SOGGA predicts that La$_{4}$Pd$_{4}$SnZn$_{3}$ (Pm, No. 6) (remark: doubtful: it includes the strain energy of another functional's geometry) has an E$_{form}$ of -0.70 eV/atom.

DFT (LDA) predicts that Al$_{2}$GaHf$_{3}$PdRh$_{2}$ (Amm2, No. 38) (remark: doubtful: it includes the strain energy of another functional's geometry) has an E$_{form}$ of -0.84 eV/atom.

MACE-MPA-0 (machine-learned potential) gives NbO$_{5}$Ta (Cm, No. 8) an E$_{form}$ of -2.79 eV/atom.

DFT (LDA) gives eulytine (Bi$_{4}$O$_{12}$Si$_{3}$) (remark: doubtful: it includes the strain energy of another functional's geometry) an E$_{form}$ of -2.36 eV/atom.

rev-vdW-DF2 predicts that Ga$_{8}$MgPd$_{6}$ (R$\bar{3}$, No. 148) (remark: doubtful: it includes the strain energy of another functional's geometry) has an E$_{form}$ of -0.52 eV/atom.

r²SCAN+SOC predicts that Pt$_{2}$Ta (Immm, No. 71) has an E$_{form}$ of -0.77 eV/atom.

DFT-PBEsol gives B$_{8}$La (P6/mmm, No. 191) an E$_{form}$ of 0.61 eV/atom.

DFT-PBEsol predicts that F$_{4}$Pt (I4$_{1}$md, No. 109) (remark: doubtful: two programs disagree under PBEsol) has an E$_{form}$ of -1.23 eV/atom. Experimentally, F4Pt (Fdd2) has a formation enthalpy of -681.2 kJ/mol, or -1.412 eV per atom (at 298 K, by solution calorimetry).

rVV10 gives Bi$_{3}$S$_{4}$ (R$\bar{3}$m, No. 166) an E$_{form}$ of -0.41 eV/atom.

DFT (r2SCAN) gives ordered Hf$_{0.2}$Zr$_{0.4}$Ti$_{0.4}$N (I4mm, No. 107) (remark: doubtful: it includes the strain energy of another functional's geometry) an E$_{form}$ of -1.93 eV/atom.

DFT (r2SCAN) gives β-MoSi2 (P6222) an E$_{form}$ of -0.43 eV/atom. Experiment gives MoSi2 (phase not stated) a formation enthalpy of -31.4 kcal/mol, or -0.454 eV/atom (298 K, listed as formation energy).

MACE-MPA-0 (machine-learned potential) gives Mn2Co2SiGe (P-6m2) an E$_{form}$ of -0.33 eV/atom.

DFT (r2SCAN) predicts that GaNiTa (I4mm, No. 107) has an E$_{form}$ of -0.30 eV/atom.

DFT (r2SCAN) gives RuNi8 (I4/mmm) an E$_{form}$ of 0.04 eV/atom.

rev-vdW-DF2 predicts that BiI$_{2}$S$_{2}$Sb (Pmn2$_{1}$, No. 31) has an E$_{form}$ of -0.60 eV/atom.

PET-MAD-S 1.6 (machine-learned potential) predicts that BeBr$_{3}$Tl (C2/m, No. 12) has an E$_{form}$ of -1.24 eV/atom.

MS2 gives CaWO4 (I41/a) an E$_{form}$ of -2.71 eV/atom. Experiment gives it a formation enthalpy of -392.5 kcal/mol (298 K).

hybrid DFT (HSE06) gives Ga$_{5}$NiSc$_{6}$ (Cmmm, No. 65) (remark: doubtful: it includes the strain energy of another functional's geometry) an E$_{form}$ of -0.62 eV/atom.

DFT (r2SCAN) predicts that TmVO4 (I41/a) (remark: doubtful: it includes the strain energy of another functional's geometry) has an E$_{form}$ of -3.15 eV/atom.

DFT (r2SCAN) gives ordered Sr$_{0.5}$Ca$_{0.5}$Sn$_{3}$ (R$\bar{3}$m, No. 166) an E$_{form}$ of -0.36 eV/atom.

r²SCAN+SOC gives Ba$_{3}$C$_{3}$N$_{3}$Rh (P6$_{3}$/m, No. 176) (remark: doubtful: it includes the strain energy of another functional's geometry) an E$_{form}$ of -0.78 eV/atom.

DFT-PBEsol predicts that Co$_{4}$Ir$_{5}$ (I4/mmm, No. 139) (remark: not the ground state) has an E$_{form}$ of 0.08 eV/atom.

MACE-MPA-0+D3(BJ) (machine-learned potential) gives BiLa$_{6}$O$_{6}$Sb (Cm, No. 8) an E$_{form}$ of -2.99 eV/atom.

DFT (r2SCAN) predicts that Pd2SnP (Pnma) has an E$_{form}$ of -0.44 eV/atom.